First-principles data

Formula & Symmetry & System & Functional & Remark & Result & experimental value \\
\hline
CdZn2STe2 & I-4m2 & - & PBEsol & - & average volume per atom 26.6 A^3/atom & - \\
HgScAu2Si2 & P-6m2 & +1.5% (0001) biaxial strain & HLE17 & - & density of electronic states g(E) within roughly 0.2 eV on either side of the Fermi level 0.342 states/eV per atom & - \\
YTlGeI6 & P312 & - & r2SCAN & without LO-TO splitting & highest optical phonon frequency at Γ 169 1/cm & - \\
TiIrCuGa & F-43m & - & LDA & - & average volume per atom 13.5 A^3/atom & - \\
ZnIn2GeO6 & P-3m1 & - & r2SCAN+D3(BJ) & - & mass per unit volume 6.217 g/cm3; nearest-neighbor distance averaged over all atoms 2.024 Å; lattice parameter a 3.186 Å; average distance from the In site to its 4 nearest neighbors 2.025 Å & - \\
Li2GeMoN4 & I-4 & +2% biaxial strain in the (001) plane & HSE06 & - & lattice parameter a 4.781 Å; lattice parameter c 8.428 Å; mass per unit volume 4.112 g/cm3; nearest-neighbor distance averaged over all atoms 1.923 Å; shortest Ge–X distance (X in the first shell) 1.850 Å; maximum first-shell bond length around germanium 1.850 Å & - \\
VWSi2C4 & P3m1 & at the lattice parameters of NbWSi2C4 & SCAN & - & density of electronic states g(E) within roughly 0.2 eV on either side of the Fermi level 0.312 states/eV per atom & - \\
AlN & F-43m & applied [001]–[110] shear of +1.2% & AM05 & - & strain energy 0.847 meV/atom; τ_shear 2.163 GPa & - \\
ScGa4AlN6 & P3m1 & - & r2SCAN & - & harmonic average of the effective mass of holes over crystal directions 0.688 mₑ & - \\
ZrMnCoGe & F-43m & at the lattice parameters of TiMnCoGe & PET-OMat-S (machine-learned potential) & without LO-TO splitting & highest optical phonon frequency at Γ 294 1/cm & - \\
Ge3Si2C3 & Fmm2 & - & TM & doubtful: the cell isn't fully relaxed & computed energy gap 0.17 eV & - \\
Sr3In2O5Se & P4/mmm & - & r2SCAN & doubtful & harmonic average of the effective mass of holes over crystal directions 1.113 mₑ & - \\
AlB2N3 & P3m1 & -1% biaxial strain in the (11-20) plane & PBEsol & - & average volume per atom 7.3 A^3/atom & - \\
SO2 & C2/c & - & AFQMC & - & E_coh 3.450 eV per atom & - \\
BeZnTe2 & Pmc21 & - & PBEsol & - & mean high-frequency relative permittivity 8.151; directionally averaged long-wavelength refractive index 2.855 & - \\
ordered MgAs0.5P3.5 & P1 & - & HSE06 & - & computed energy gap 1.07 eV & - \\
Li2SrCaAs2 & P-3m1 & - & HSE06 & - & heat of formation -1.16 eV per atom & - \\
HfO2 & Pca21 & at 10 GPa & TASK & - & computed energy gap 5.91 eV & HfO2 (phase not stated) at ambient pressure: band gap = 5.8 eV (approximate) \\
LaYPt2B2N2 & P4mm & - & PBEsol & - & heat of formation -1.20 eV per atom & - \\
3R-TaSe2 & - & - & BEEF-vdW & - & min. optical phonon freq. at Γ (imag. as negative) 129.7 1/cm & - \\
RuAg & P3m1 & at the lattice parameters of RuIr & r2SCAN & - & nearest-neighbor distance averaged over all atoms 2.627 Å; average distance from the Ag site to its 12 nearest neighbors 2.718 Å & - \\
Cu3As & P6322 & - & r2SCAN & - & mass per unit volume 7.393 g/cm3; nearest-neighbor distance averaged over all atoms 2.418 Å; lattice parameter a 5.707 Å; lattice parameter c 4.229 Å; average distance from the As site to its 6 nearest neighbors 2.418 Å & Cu3As (domeykite, I-43d): density = 7.81 g/cm³ \\
TeSe3O12 & P2 & - & r2SCAN+D4+SOC & - & computed energy gap 1.64 eV & - \\
TaRu2 & I4/mmm & - & HSE06 & - & computed energy gap 0.00 eV & - \\
CsCuSe & Cmcm & +1.2% [100] uniaxial strain & PBEsol & without LO-TO splitting & highest optical phonon frequency at Γ 339 1/cm & - \\
KAlSiO4 & I-4 & - & r2SCAN & without LO-TO splitting & highest optical phonon frequency at Γ 1030 1/cm & - \\
rock-salt ZrN & - & applied [001]–[110] shear of +4.5% & AM05 & - & density of electronic states g(E) within roughly 0.2 eV on either side of the Fermi level 0.313 states/eV per atom; Fermi-surface average of vF 10.38 10⁵ m/s; τ_shear 5.174 GPa & - \\
CsRbK2BeAs2 & R3m & - & HSE06 & - & heat of formation -0.46 eV per atom & - \\
epsilon1-Cu3Ge & Pmmn & +1.5% (001) biaxial strain & PET-OMat-S (machine-learned potential) & - & min. optical phonon freq. at Γ (imag. as negative) 95.61 1/cm & - \\
YCuPdIn & F-43m & - & HSE06 & - & heat of formation -0.69 eV per atom & - \\
Ti3S4Te2 & P3m1 & - & rVV10 & - & heat of formation -1.18 eV per atom & - \\
K2PdBr4 & I4/mmm & - & MACE-MPA-0 (machine-learned potential) & - & average volume per atom 37.7 A^3/atom & K2PdBr4 (P4/mmm): volume = 33.79 Å³/atom (diffraction) \\